Simulation summary

Ta2MoN3 (P-6m2) by DFT-HSE06 → calculated electronic band gap 0.00 eV
Ta2WMn (Fm-3m), (110) surface, 6.6 Å film by PBEsol+SOC → calculated electronic band gap 0.00 eV
AuAsO3 (C2/m), (100) surface, 9.7 Å film by HISS+SOC → calculated electronic band gap 1.36 eV
(100)-oriented TiPt2Cu surface (I4/mmm), 3.9 Å film by DFT-PBEsol → calculated electronic band gap 0.00 eV
(101)-oriented Ti3WNi2 surface (P4/mmm), 11.7 Å film by DFT-r2SCAN → calculated electronic band gap 0.00 eV
(010)-oriented PdIn2 surface (Fddd), 4.9 Å film by DFT-r2SCAN → calculated electronic band gap 0.00 eV
strontium zirconate (C2/c) by DFT-HSE06 → calculated electronic band gap 5.75 eV
Co2Fe2PdPtNi2 (P2/m) by PBEsol+DMFT → calculated electronic band gap 0.00 eV
LaYO2Te (I4mm) by r²SCAN+rVV10 → calculated electronic band gap 2.02 eV
(100)-oriented YAgS2 surface (C2), 16.6 Å film by DFT-r2SCAN → calculated electronic band gap 1.85 eV
(110)-oriented Nb4RhPt3 surface (P4/mmm), 3.9 Å film by DFT-HSE06 → calculated electronic band gap 0.00 eV
(11-20)-oriented Ti2CoNi2Si4 surface (P3m1), 7.7 Å film by BEEF-vdW → calculated electronic band gap 0.00 eV
AuAg4In, (100) film, about 13 Å thick (on the ordered crystal's own axes) by MGGAC → calculated electronic band gap 0.00 eV
(010)-oriented MgCdHgTe3 surface (Cm), 6.9 Å film by HSEsol → calculated electronic band gap 2.21 eV
WTaMoRu5 (Cm) by DFT-HSE06 → calculated electronic band gap 0.00 eV
(010)-oriented SrRh2B2 surface (Fddd), 7.0 Å film by DFT-PBEsol → calculated electronic band gap 0.00 eV
(001)-oriented lanthanum scandate surface (P21/m), 6.4 Å film by HISS+SOC → calculated electronic band gap 5.24 eV [measured: bulk LaScO3 (Pnma): band gap = 6.0 eV (onset of optical conductivity)]
W5Mo4, film with its surfaces parallel to the (100) planes, about 9 Å thick, with Co for the outermost W by HSEsol+SOC → calculated electronic band gap 0.00 eV
(110)-oriented cubic NaO3Cl surface, 9.3 Å film by r²SCAN+D3(BJ) → calculated electronic band gap 5.67 eV
dilead molybdate (I4mm) by DFT-r2SCAN → calculated electronic band gap 2.61 eV [measured: Pb2MoO5 (C2/m): band gap = 4.25 eV (single crystal, optical absorption edge)]
(110)-oriented HfTa3Si2 surface (Fmm2), 4.4 Å film by r²SCAN+SOC → calculated electronic band gap 0.00 eV
Ag4TeS5 (I4/m) by DFT-r2SCAN → calculated electronic band gap 0.00 eV
marshite (copper(I) iodide), (110) face, 12.6 Å film by rVV10 → calculated electronic band gap 1.39 eV [measured: bulk CuI (zincblende, F-43m): band gap = 3.1 eV]
ZnCdMnNbO6 (P1) by r²SCANh → calculated electronic band gap 1.99 eV
MoPt3Pd3, film with its surfaces parallel to the (0001) planes, about 9 Å thick (on the ordered crystal's own axes), with Au for the outermost Pd by BEEF-vdW → calculated electronic band gap 0.00 eV
HfSeH2 (R-3m), 2D slab, 1 layer by HSE12s+SOC → calculated electronic band gap 1.55 eV
CdHgGeTe4 (C2) by TASK → calculated electronic band gap 1.66 eV
(100)-oriented scandium tantalate surface (Pmn21), 5.9 Å film by DFT-PBEsol → calculated electronic band gap 4.25 eV
(100)-oriented Ta3Mo surface (Pmma), 4.6 Å film by DFT-HSE06 → calculated electronic band gap 0.00 eV
orthorhombic perovskite lutetium cobaltite by DFT-r2SCAN → calculated electronic band gap 1.07 eV
(11-20)-oriented Ga5N2P2Sb surface (R3m), 3.6 Å film by DFT-HSE06 → calculated electronic band gap 2.58 eV
(110)-oriented Ga2Al3O8 surface (C2/m), 14.5 Å film by DFT-HSE06 → calculated electronic band gap 0.00 eV